When ScTaO4 (Cmc2_1) (+1.5% [010] uniaxial strain) is calculated with r2SCAN, the strain energy per atom is 0.632 meV per atom and the longitudinal stress in uniaxial tension (+) or compression (−) is 1.272 GPa.
We ran PBEsol on MgGeN2 (P-6m2) (remark: doubtful) and found that its density of electronic states g(E) within roughly 0.2 eV on either side of the Fermi level is 0.085 states/eV per atom.
In experiments on Cr2O3 (R-3c) at ambient pressure, the volume is 9.65 Å³/atom (diffraction). We ran PBE on Cr2O3 (R-3c) (under an applied pressure of 5 GPa) and found that its atomic volume is 9.5 A^3/atom.
We ran PBEsol on W2MoSi6 (C222) and found that its distance from Si to its farthest first-shell neighbor is 2.670 Å.
Measurements on Mg2Sn (Fm-3m) find a volume of 25.73 Å³/atom (diffraction). We ran r2SCAN on antifluorite Mg2Sn and found that its atomic volume is 25.7 A^3/atom.
Experiment gives unstrained BaTiO3 (Pm-3m) a band gap of 3.41 eV (thermal gap from high-temperature equilibrium conductivity (above 600 C), conductivity minimum vs PO2). When cubic BaTiO3 (Pm-3m) (under biaxial strain of -2.4% in the (001) plane) is calculated with GW (G₀W₀@PBEsol), the calculated band gap is 3.21 eV.
We ran PET-OMat-S (machine-learned potential) on Pb5Si3C2 (Cm) and found that its atomic volume is 24.1 A^3/atom.
We ran HSE06@PBE on a 2D form of CdSn3O4 (+2% in-plane uniaxial strain perpendicular to the shortest lattice vector, other dimensions fixed) and found that its calculated band gap is 2.66 eV.
When Ag3Cl2F (I4/mmm) is calculated with PBEsol (remark: without LO-TO splitting), the maximum zone-center phonon frequency (no LO-TO splitting) is 283 cm^-1.
When InGa2AlS6 (R3) is calculated with revPBE+D3(BJ), the atomic volume is 18.5 A^3/atom.
When GaAlO3 (R32) (R32 ordering, 12% unlike pairs) is calculated with SevenNet-l3i5 (machine-learned potential), the total energy with respect to the R-3-ordered phase is 6.409 meV per atom.
When V4CP2 (P-62m) is measured, a = 9.567, c = 3.166 Å (X-ray diffraction). We ran PBE on V4CP2 (P-62m) and found that its a-axis length is 9.545 Å and its unit-cell parameter c is 3.158 Å.